B2 CsCl, (001)-plane biaxial strain: -1.5%; GW (G0W0@LDA); calculated minimum direct band gap: 7.818 eV; vs observed: unstrained CsCl (Pm-3m): band gap 8.2 eV
8H-ZnS, (0001) plane strained biaxially by +1.6%, remaining dimensions unchanged; r²SCAN; average nearest-neighbor distance: 2.350 Å; min. Zn–1NN distance: 2.349 Å; distance from Zn to its farthest first-shell neighbor: 2.362 Å
La2GeBr2 in No. 166, same cell size and shape as La2GeI2; MACE-MPA-0+D3(BJ) (machine-learned potential); K0: 11 GPa
InGaAlP3 in P3m1; PBE; me*: 0.12 m_0
Sn2ScKO6 in No. 38; SevenNet-0+D3(BJ) (machine-learned potential); shear modulus (VRH average): 56.37 GPa; E_Hill: 146.2 GPa; Poisson's ratio (Voigt–Reuss–Hill average): 0.297; vL (polycrystal): 6.160 km/s; speed of sound (shear waves, polycrystal): 3.311 km/s; Debye temperature from elastic wave velocities: 462.4 K
L12 Pt3Ti, (001) plane strained biaxially by +2.4%, remaining dimensions unchanged; AM05 (remark: doubtful: the differences between the cells may be largely numerical noise or rounding; without LO-TO splitting); ω_max(Γ): 157 cm-1
NdS in No. 225, (001)-plane biaxial strain: -1%; PBEsol; net magnetic moment μ: 1.82 Bohr magnetons per atom
NiO in No. 225, (001)-plane biaxial strain: -1%; MACE-MPA-0 (machine-learned potential) (remark: not the ground state); elastic strain energy: 2.385 meV/atom; average in-plane stress (tensile positive): -4.027 GPa
CoNi2Fe2 in R3m; EAM (force field); shear modulus (VRH average): 54.42 GPa; E_Hill: 145.9 GPa; elastic stiffness constant C11: 270.5 GPa; elastic stiffness constant C12: 110.5 GPa; elastic stiffness constant C13: 77.98 GPa; elastic stiffness constant C33: 294.9 GPa
Sn4S7Se in R3m; MACE-MPA-0+D3(BJ) (machine-learned potential); lowest optical phonon frequency at Γ (imaginary shown as negative): 54.45 cm-1
NiFe3Cs4F12 in No. 229; PBE+U; net magnetic moment μ: 0.50 Bohr magnetons per atom
AlTiAs in No. 43; PBEsol; density of states N(E) averaged over approximately EF ± 0.2 eV: 0.354 states/eV per atom
CsRbO in F-43m, -1.5% biaxial strain in the (001) plane; HSE06@PBE; calculated minimum direct band gap: 3.685 eV
AlGaO3 in No. 31; PBEsol; heat of formation: -2.40 eV atom⁻¹
In4TeSe2S in No. 156, uniaxial strain ε = -2.4% along [1-100]; PBE+D3(BJ) (remark: doubtful: the gap is so narrow that the bands may be crossed or inverted); calculated energy gap: 0.10 eV
spinel CdIn2O4 in Fd-3m, +0.75% biaxial strain in the (110) plane; PET-OMat-S (machine-learned potential); cell volume per atom: 14.6 Å3/atom; vs observed: unstrained CdIn2O4 (Fd-3m): volume 13.75 Å³/atom (diffraction)
L10 NiPd; LDA; net magnetic moment μ: 0.53 Bohr magnetons per atom
B1 PbTe, (001)-plane biaxial strain: -2%; SevenNet-0 (machine-learned potential); elastic strain energy: 9.777 meV/atom; average in-plane stress (tensile positive): -2.325 GPa
4H-Ge, (10-10)-plane biaxial strain: -1.5%; PBEsol; unit-cell parameter c: 12.96 Å; crystal density: 5.366 g/cm3; average nearest-neighbor distance: 2.436 Å; min. Ge–1NN distance: 2.430 Å; distance from Ge to its farthest first-shell neighbor: 2.454 Å; out-of-plane strain ε⊥ for the (10-10) orientation: 0.754 %; vs observed: unstrained Ge (4-layer polytype, P63/mmc): a = 3.99, c = 13.107 Å (powder X-ray diffraction refinement); unstrained Ge (cubic, Fd-3m): density 5.323 g/cm³ (298 K)
AsFeO2S in No. 25; optB88-vdW; density of states N(E) averaged over approximately EF ± 0.2 eV: 0.379 states/eV per atom; spin polarisation of the electronic states near the Fermi level: 33.19 %; largest local magnetic moment (spin contribution): 2.239 μ_B
GeSi3 in No. 160, (0001)-plane biaxial strain: -1.5%; PBE; unit-cell parameter a: 3.861 Å; unit-cell parameter c: 19.31 Å; crystal density: 3.135 g/cm3; average nearest-neighbor distance: 2.370 Å; min. Ge–1NN distance: 2.387 Å; distance from Ge to its farthest first-shell neighbor: 2.429 Å
AlSb in No. 216, -2.4% [110] uniaxial strain, lateral dimensions fixed; r²SCAN; εs: 11.3; vs observed: unstrained AlSb (zincblende, F-43m): static permittivity 11.22
argutite (GeO2), uniaxial strain ε = +0.8% along [100]; HSE06@PBE; calculated minimum direct band gap: 2.942 eV; vs observed: unstrained GeO2 (rutile, P42/mnm): band gap 4.68 eV (10 K, optical absorption)
HfGeN2 in No. 129; LDA (remark: doubtful: it includes the strain energy of another functional's geometry); heat of formation: -1.16 eV atom⁻¹
ZrPtSe4, sheet; MS2; EA: 4.83 eV
Al4Ga3As7 in No. 160, ordered R3m structure with 14% unlike-atom pairs; r²SCAN+rVV10 (remark: doubtful: it includes the strain energy of another functional's geometry); total energy with respect to the R3m configuration with 29% unlike-atom pairs: -0.849 meV/atom
Mo3WS8 in No. 187; PBE+D3(BJ); heat of formation: -1.01 eV atom⁻¹
rock-salt MnSe; PET-OMat-S (machine-learned potential) (remark: not the ground state); cell volume per atom: 19.9 Å3/atom; vs observed: volume 20.66 Å³/atom (diffraction)
Ge2Bi2SeTe4 in Cm; HSE06@PBE (remark: doubtful: the k-points may have missed a band edge, or a crossing of bands); calculated energy gap: 0.44 eV
Al3GaN4 in No. 215; PBE; harmonic mean of the directional hole effective masses: 0.627 m_0
SiGe in No. 51, at p = 3 GPa; GW (G0W0@PBEsol); calculated minimum direct band gap: 1.000 eV
Al5P2As3 in No. 160; PBE; lowest optical phonon frequency at Γ (imaginary shown as negative): 54.69 cm-1; mean high-frequency relative permittivity: 8.938; static refractive index n(0) averaged over directions: 2.990; extraordinary minus ordinary refractive index: -0.005